Calculated properties

In the lab, Na3SbS4 (P-421c) shows a volume of 23.39 Å³/atom (diffraction). When Na3SbS4 in I-43m is calculated with GGA-PBEsol, the volume per atom is 22.5 A^3/atom.
We ran r2SCAN+rVV10 on TiRu2Al5 in Cm, #8 and found that its volume per atom is 14.8 A^3/atom.
When KOsF6 in R-3, #148 is calculated with SOGGA, the lowest photon energy hν with α ≥ 10 μm⁻¹ is 4.165 eV, the reflectance (589 nm) is 7.664 %, the n(589 nm) is 1.766, the k at 589 nm is 0.000, the n(193 nm) is 1.489 and the k at 193 nm is 0.004.
When HgTlN3O6 in R3, #146 is calculated with vdW-DF-cx, the me* is 0.50 m0.
We ran HSE on K2HgSiTe4 in P42/mcm, #132 (P-42m order with 0% unlike pairs) and found that its volume per atom is 32.2 A^3/atom.
We ran r2SCAN+SOC on TiFeGa in I4mm, #107 (on the lattice of VFeGa) and found that its mean density of states in a window of roughly ±0.2 eV centred on EF is 0.865 states/eV per atom.
When ScInAl2N4 in P3m1 (-3% uniaxial strain along [0001]) is calculated with GGA-PBEsol (remark: without LO-TO splitting), the highest-frequency Γ mode without LO–TO splitting is 790 1/cm.
We ran DD-r2SCANH on K4Au2PBi in Amm2, #38 (-1% uniaxial strain along [100]) and found that its calculated minimum vertical band gap is 1.876 eV.
In the lab, FeSe2 (ferroselite, Pnnm) shows a density of 7.134 g/cm³ (298 K, X-ray cell volume). When FeSe2 in C2/m is calculated with r²SCAN, the volumetric mass density is 6.931 g/cm³, the mean nearest-neighbor separation is 2.354 Å, the lattice parameter a is 17.69 Å, the b is 3.598 Å, the unit-cell parameter c is 4.861 Å and the angle between the a and c axes of the conventional cell is 96.62 deg.
We ran HSE on Ni12AlSb3 in P4/mmm, #123 and found that its calculated band gap is 0.00 eV.
When Hf2TiSiO8 in P2/m, #10 (at 3 GPa) is calculated with rev-vdW-DF2 (remark: doubtful), the me* is 1.33 m0.
When Ga4P3Bi in I-42m, #121 is calculated with r²SCAN, the volume per atom is 22.7 A^3/atom.
When H8N2ClF in F-43m, #216 (at 2.5 GPa) is calculated with BEEF-vdW, the me* is 0.47 m0.
We ran GGA-PBEsol on Fe2CoPt2Ni3 in Pmmm, #47 (-0.75% uniaxial strain along [100]) and found that its magnetization M is 1.29 μB/atom.
When Na2CuSbS4 in Amm2, #38 is calculated with r²SCAN, the mean density of states in a window of roughly ±0.2 eV centred on EF is 0.616 states/eV per atom.
We ran GGA-PBEsol on ScIrFeB2 in I-4m2, #119 and found that its mean density of states in a window of roughly ±0.2 eV centred on EF is 0.751 states/eV per atom, its spin polarisation in the vicinity of the Fermi level is -35.78 %, its modulus of rigidity (Hill average) is 99.71 GPa, its VRH-averaged elastic modulus E is 259.8 GPa, its c11 is 334.3 GPa and its c12 is 168.9 GPa.
We ran GGA-PBEsol on H4FeO2Cl2 in C2/m, #12 and found that its max. atomic spin moment ms is 3.536 Bohr magnetons.
When CdZn2Se2Te in P3m1, #156 is calculated with r²SCAN, the volume per atom is 26.6 A^3/atom.
We ran r²SCAN on SrMoF6 in R-3, #148 and found that its volume per atom is 20.8 A^3/atom.
When BaCo3Ni2 in P6/mmm, #191 is calculated with r²SCAN, the wavenumber of the lowest-lying optical phonon at the Brillouin zone centre (negative if imaginary) is -91.19 1/cm.
We ran GGA-PBEsol on AuAgCl6 in P312, #149 (at 1.5 GPa) (remark: doubtful: the gap is so narrow that the bands may be crossed or inverted) and found that its calculated minimum vertical band gap is 0.149 eV.
We ran r²SCAN on Cd2WNbN4 in P-6m2, #187 (at 7.5 GPa) and found that its reflectance (589 nm) is 33.22 %, its n(589 nm) is 3.484, its k at 589 nm is 0.872, its n(193 nm) is 2.893 and its k at 193 nm is 2.296.
We ran r2SCAN+D3(BJ) on Ti3Se5Te in R3 and found that its volumetric mass density is 5.385 g/cm³, its mean nearest-neighbor separation is 2.562 Å, its lattice parameter a is 6.188 Å, its unit-cell parameter c is 18.58 Å and its average distance from the Ti site to its 6 nearest neighbors is 2.583 Å.
When InAl3P2SbAs in Cm (+1% biaxial strain in the (100) plane) is calculated with GGA-PBEsol, the me* is 0.13 m0.